Sr2Hf3O8 (C2/m), at 3 GPa by HISS+SOC => theoretical smallest direct gap 7.018 eV
Cs₃RbN₆Br₂ (P4) by DD-RSH-CAM => theoretical smallest direct gap 7.152 eV
Cs₂SeN₂ (R3̄m) by AM05 => theoretical smallest direct gap 1.070 eV
Ga4B2As5Sb (P3m1) by PBE0 => theoretical smallest direct gap 1.130 eV
ordered MgS₀.₂Se₀.₈ (Immm), uniaxial strain ∥ [010]: +1.2% by WC => theoretical smallest direct gap 1.865 eV
Ga₃PAs₂ (I4̄m2), +2.4% biaxial strain in (001), no Poisson relaxation by WC => theoretical smallest direct gap 0.296 eV
Cs₃OI (Pm3̄m) by WC => theoretical smallest direct gap 0.457 eV
ordered Ge₀.₅Si₀.₅C (P6̄m2), under 1.5 GPa by rev-vdW-DF2 => theoretical smallest direct gap 1.520 eV
Ba₂HfS₂Se₂ (I4/mmm), -1.2% isotropic strain within the (001) plane by DD-r2SCANH => theoretical smallest direct gap 1.740 eV
ordered Ge₀.₆₂₅Si₀.₃₇₅ (R3m) by HSE06 => theoretical smallest direct gap 1.338 eV
InSe (Pnnm) by HSE06 => theoretical smallest direct gap 2.062 eV [observed: InSe (rhombohedral, R3m): smallest direct gap 1.35 eV]
ScAgSe₂ (R3m), uniaxial strain ∥ [0001]: +1.5% by HSE06 => theoretical smallest direct gap 2.272 eV
CaIrO3-type MgGeO₃, +0.5% isotropic strain within the (100) plane by vdW-DF2 => theoretical smallest direct gap 2.727 eV [observed: unstrained MgGeO3 (Pbca): optical gap 5.68 eV (polycrystal, 295 K, diffuse reflectance)]
Sr2PdH4 (I4/mmm) by TASK => theoretical smallest direct gap 1.927 eV
NbCuSe2 (P63mc) by HISS (remark: doubtful) => theoretical smallest direct gap 1.733 eV
Li₂TaBiO₆ (R3) by r2SCAN => theoretical smallest direct gap 2.298 eV